With DFT-PBEsol, we obtain for Cu2NiAl2B2 in Cmmm a formation energy of -0.1 eV/atom. With SevenNet-0 (machine-learned potential), we obtain for Ni3Al5 in Cmmm a bulk modulus of 142 GPa. Calculations on Re2Ti2S3Te5 in P3m1 with optB88-vdW yield a formation energy of -0.5 eV/atom. As measured, C14H14B2N2O12Pt (P-1) at ambient pressure has a volume of 10.03 Å³/atom (173 K, diffraction). With rVV10, we obtain for C14H14B2N2O12Pt in P-1 (pressure: 4.5 GPa) (remark: doubtful: the cell isn't fully relaxed) a volume of 8 Å³/atom.